Benchmark for ZrB12 (Fm-3m)

### Debye temperature
| source | value | notes |
|---|---|---|
| r2SCAN | 1275 K | calculated |
| experiment | 280 K | UB12 type, polycrystal, resistivity |
| experiment | 970 K | cubic dodecaboride (UB12 type), single crystal, 0 K, calorimetric, relaxation calorimetry |

### Band gap
| source | value | notes |
|---|---|---|
| r2SCAN+rVV10+SOC | 0.00 eV | calculated |
| revPBE | 0.00 eV | calculated |
| r2SCAN+rVV10 | 0.00 eV | calculated |
| OFR2 | 0.00 eV | calculated |
| PBEsol | 0.00 eV | calculated |
| r2SCAN | 0.00 eV | calculated |
| sX-LDA | 0.00 eV | calculated |
| LDA | 0.00 eV | calculated |
| HISS | 0.00 eV | calculated |
| HSE06 | 0.00 eV | calculated |
| RPBE | 0.00 eV | calculated |
| optB88-vdW | 0.00 eV | calculated |
| TM | 0.00 eV | calculated |
| PBE | 0.00 eV | calculated |
| experiment | 0 eV | a metal, no gap |